{"formula": "Co3Se2", "sg": "Cmcm", "xc": "PET-OMat-S (machine-learned potential)", "remark": "without LO-TO splitting", "highest phonon wavenumber at q = 0 (without LO–TO splitting) [cm⁻¹]": 275}
{"formula": "Sc3Zn", "sg": "Pm-3m", "xc": "MACE-MPA-0 (machine-learned potential)", "remark": "without LO-TO splitting", "highest phonon wavenumber at q = 0 (without LO–TO splitting) [cm⁻¹]": 211}
{"formula": "Al4NbRu5", "sg": "P4/mmm", "xc": "LDA", "average volume per atom [Å^3/atom]": 13.5}
{"formula": "BC3Ga4V8", "sg": "R3m", "case": "biaxially strained by -1.6% in the (0001) plane", "xc": "v2-sregTM", "N(E) within ~0.4 eV of EF [states/eV per atom]": 0.488}
{"formula": "Hg6Mg2S5Se3", "sg": "P3m1", "case": "biaxially strained by -1.2% in the (11-20) plane", "xc": "r2SCAN", "ε⊥ (normal to the (11-20) plane) [%]": 1.425}
{"formula": "AuNbPd2", "sg": "R-3m", "xc": "PBEsol", "stiffness matrix element C13 [GPa]": 127.5, "stiffness matrix element C33 [GPa]": 320.7, "stiffness matrix element C44 [GPa]": 54.00, "ν (Hill average)": 0.375, "longitudinal wave velocity of the polycrystalline aggregate [km/s]": 4.405, "transverse elastic wave velocity in the polycrystal [km/s]": 1.968}
{"formula": "BiInSe3", "sg": "R3m", "xc": "rVV10", "calculated energy band gap [eV]": 0.58, "experiment": "BiInSe3 (alloy, R-3m): band gap 0.85 eV (film, optical)"}
{"formula": "Au3Zn", "sg": "Immm", "xc": "WC", "N(E) within ~0.2 eV of EF [states/eV per atom]": 0.265, "⟨vF⟩ [10⁵ m/s]": 10.77}